First-principles data

| Formula | Symmetry | System | Theory | Remark | Result | expt. |
|---|---|---|---|---|---|---|
| anatase-type SnO2 | - | -1.5% (100) biaxial strain | PBEsol | without LO-TO splitting | highest zone-center phonon frequency 770 cm⁻¹ | unstrained SnO2 (rutile, P42/mnm): highest zone-centre phonon = 779.2 cm⁻¹ (powder, Raman) |
| Sb2Se2Te | R3m | +3% biaxial strain in the (0001) plane | LDA | - | lowest optical phonon at the zone centre (negative if imaginary) 54.34 cm⁻¹ | - |
| Zn2SSe | P-4m2, #115 | (001) plane strained biaxially by +3%, remaining dimensions unchanged | PBE | doubtful | mean electronic relative permittivity 6.785; long-wavelength refractive index (mean over directions) 2.605 | - |
| CdSnS2 | R3m, #160 | - | rev-vdW-DF2 | - | lattice constant a 4.072 Å; lattice constant c 23.26 Å; density 4.404 g/cm³; mean distance to the nearest neighbour 2.555 Å | - |
| HfZrO4 | P21, #4 | +2.4% (010) biaxial strain | PBEsol | - | mean electron effective mass 2.04 electron masses | - |
| Hf2ZrTiO8 | Pmm2, #25 | +1% (001) biaxial strain | MACE-MPA-0 (machine-learned potential) | - | energy relative to the unstrained cell 1.191 meV/atom; mean in-plane stress, positive in tension 0.936 GPa | - |
| AlVS4 | Cmmm | - | PBE | - | formation energy -0.76 eV per atom | - |
| ZnAl2O4 spinel | Fd-3m | - | PBEsol+U | - | hole mass (harmonic mean over directions) 1.444 m_e | - |